Simulation summary

[WC] cubic RbPbBr3, at 4 GPa: directional harmonic mean hole mass ⟨1/m_h*⟩⁻¹ = 0.087 m0
[PBE] Nb4VC2N3 in P-6m2, hexagonal: enthalpy of formation = -0.78 eV per atom
[r2SCAN] La2YCu3O6 in C2/m (remark: doubtful: it includes the strain energy of another functional's geometry): enthalpy of formation = -2.57 eV per atom
[r2SCAN] B3NPAs in P3m1, trigonal: crystallographic density D_x = 4.044 g/cc, average nearest-neighbor distance = 1.797 angstrom, lattice parameter a = 3.085 angstrom, length of lattice vector c = 15.18 angstrom, mean first-shell distance ⟨R⟩ for the B site = 1.878 angstrom
[EAM (force field)] CuPt-type PtAg: mean atomic volume = 15.3 Å³/atom
[PET-OMat-S (machine-learned potential)] LiGaTe2 in R3m, rhombohedral: B_0 = 24 GPa
[LDA] PtS2 in P-3m1, trigonal: mean atomic volume = 16.4 Å³/atom [experiment: volume 18.26 Å³/atom (diffraction)]
[PBEsol] CdZn2SeTe2 in Cm, monoclinic, +1.2% (010) biaxial strain: computed bandgap = 0.56 eV
[PET-OMat-S (machine-learned potential)] Sc3BSn in Pm-3m, cubic, [111] axis strained uniaxially by +1%: mean atomic volume = 20.3 Å³/atom [experiment: unstrained Sc3BSn (Pm-3m): volume 19.10 Å³/atom (diffraction)]
[PBE] α-MnTe in P63/mmc, -4.5% uniaxial strain along [0001]: mean atomic volume = 23.0 Å³/atom [experiment: unstrained MnTe (P63/mmc): volume 26.62 Å³/atom (diffraction)]
[PBE] CoRhAl4 in R-3m, rhombohedral: density of states within about 0.2 eV of the Fermi energy = 0.504 states/eV per atom
[GFN1-xTB (tight binding)] SnSi3Ge4 in Cm, -1.5% biaxial strain in the (100) plane: density of states within about 0.2 eV of the Fermi energy = 0.078 states/eV per atom